First-principles data

Pt₃Zr (Pm-3m), keeping the LaPt₃ lattice; LDA; density of states within about 0.2 eV of the Fermi energy: 0.244 states/eV per atom; average Fermi velocity: 2.929 10⁵ m/s
Y3HfO (Pm-3m); AM05; density of states within about 0.2 eV of the Fermi energy: 1.151 states/eV per atom
Rh₃PdCa₂Ge₂P₂ (C2); HSE06; density of states within about 0.2 eV of the Fermi energy: 0.354 states/eV per atom
Y5CN4 (I4/m), on the lattice of Sc5CN4; PBEsol; density of states within about 0.2 eV of the Fermi energy: 0.305 states/eV per atom
PtCoTi₆ (I4/mmm), biaxially strained by -2% in the (001) plane; MS-PBEl (remark: doubtful: the average over energy may be far from the value at the Fermi level itself, and can even change the other way); density of states within about 0.2 eV of the Fermi energy: 1.181 states/eV per atom
RuLa₃Mg (Pm-3m), biaxially strained by +1% in the (001) plane; HSE06; density of states within about 0.2 eV of the Fermi energy: 0.602 states/eV per atom
WC (P6₃/mmc); SCAN; density of states within about 0.2 eV of the Fermi energy: 0.266 states/eV per atom; energy relative to the WC-type phase: 250.6 meV per atom
Ga₄Mn (Im-3m), shear strain of +4.5% between the [110] and [001] directions; HSE06 (remark: not the ground state); density of states within about 0.2 eV of the Fermi energy: 0.299 states/eV per atom; spin polarization near the Fermi level: 37.28 %; maximum site-projected spin moment: 1.821 μB; ΔE vs. the undeformed cell: 5.907 meV per atom; stress in shear: 2.681 GPa [measured: Ga4Mn (Im-3m): ordered moment 0.8 μB (for Mn, at 1.5 K, by neutron powder diffraction, on a polycrystal)]
Ta₃Ni₂Pt₃Co (Imm2); PBEsol (remark: doubtful: the cell isn't fully relaxed); density of states within about 0.2 eV of the Fermi energy: 1.157 states/eV per atom; maximum site-projected spin moment: 0.000 μB
MnCuSrGe₂ (I-4m2); PBEsol; density of states within about 0.2 eV of the Fermi energy: 0.521 states/eV per atom; spin polarization near the Fermi level: -3.96 %; G_Hill: 46.83 GPa; E_VRH: 116.2 GPa; elastic stiffness constant C11: 145.5 GPa; elastic stiffness constant C12: 24.42 GPa
AuPd₃Ta₄ (Pm), biaxially strained by +0.5% in the (100) plane; PBEsol; density of states within about 0.2 eV of the Fermi energy: 0.677 states/eV per atom
Sn₂NbTaY₂ (P-4m2); PBEsol; density of states within about 0.2 eV of the Fermi energy: 1.041 states/eV per atom
GaZnV (P6₃/mmc), at 1.5 GPa; HSE06; density of states within about 0.2 eV of the Fermi energy: 0.418 states/eV per atom; spin polarization near the Fermi level: -32.22 %; maximum site-projected spin moment: 2.302 μB
MnPdHf (I4mm); BEEF-vdW (remark: not the ground state); density of states within about 0.2 eV of the Fermi energy: 0.653 states/eV per atom; average Fermi velocity: 4.029 10⁵ m/s; spin polarization near the Fermi level: -15.49 %; maximum site-projected spin moment: 3.401 μB
Nb6NiPt (Pm-3); LDA; density of states within about 0.2 eV of the Fermi energy: 1.178 states/eV per atom
Nb2MoTe6 (C2/m), +0.5% biaxial strain in the (100) plane; r2SCAN+D3(BJ) (remark: doubtful); density of states within about 0.2 eV of the Fermi energy: 0.297 states/eV per atom
CuAgSe₆ (C2/m), biaxially strained by +1% in the (100) plane; rev-vdW-DF2; density of states within about 0.2 eV of the Fermi energy: 0.352 states/eV per atom; ΔE vs. the undeformed cell: 0.661 meV per atom; average in-plane normal stress (+ tensile, − compressive): 0.444 GPa
TiTaRe2Mo2 (Imm2), at 5 GPa; PBEsol; density of states within about 0.2 eV of the Fermi energy: 1.097 states/eV per atom
PbSiCSn (Pmm2); LDA (remark: doubtful); density of states within about 0.2 eV of the Fermi energy: 0.346 states/eV per atom
Nb₂Ni₂Si₃Ge (P4mm), keeping the Ni₂Mo₂Si₃Ge lattice; optPBE-vdW; density of states within about 0.2 eV of the Fermi energy: 0.714 states/eV per atom
Sc4P3S (Cmmm), -1.6% biaxial strain in the (100) plane; TM; density of states within about 0.2 eV of the Fermi energy: 0.210 states/eV per atom
AlCu₂Ti (Fm-3m), keeping the TiIr₂Al lattice; HSE06; density of states within about 0.2 eV of the Fermi energy: 0.343 states/eV per atom; average Fermi velocity: 6.425 10⁵ m/s
Pd2Si (P-62m), +2% biaxial strain in the (10-10) plane; HSE06; density of states within about 0.2 eV of the Fermi energy: 0.169 states/eV per atom; ΔE vs. the undeformed cell: 5.232 meV per atom; average in-plane normal stress (+ tensile, − compressive): 2.722 GPa
VNi7Ge2 (I4/mmm); MS2; density of states within about 0.2 eV of the Fermi energy: 0.449 states/eV per atom
SnPt₂Sc (Cmcm), keeping the ScPt₂Ge lattice; HSE06; density of states within about 0.2 eV of the Fermi energy: 0.183 states/eV per atom
PtTi₃Si₄ (Pm); WC; density of states within about 0.2 eV of the Fermi energy: 0.625 states/eV per atom
Mn5Co (Amm2); r2SCAN+rVV10; density of states within about 0.2 eV of the Fermi energy: 1.219 states/eV per atom
NiGe2 (Fm-3m); LDA (VWN); density of states within about 0.2 eV of the Fermi energy: 0.367 states/eV per atom; average Fermi velocity: 8.023 10⁵ m/s
Nb₂ZrSiC₄ (P3m1); r2SCAN+SOC; density of states within about 0.2 eV of the Fermi energy: 0.186 states/eV per atom
NbNi2 (Fd-3m); PBEsol; density of states within about 0.2 eV of the Fermi energy: 1.680 states/eV per atom
SnZnTi₆ (P4/mmm); SOGGA; density of states within about 0.2 eV of the Fermi energy: 1.071 states/eV per atom
CoMoTi₂ (Fm-3m); OFR2; density of states within about 0.2 eV of the Fermi energy: 0.980 states/eV per atom; average Fermi velocity: 3.154 10⁵ m/s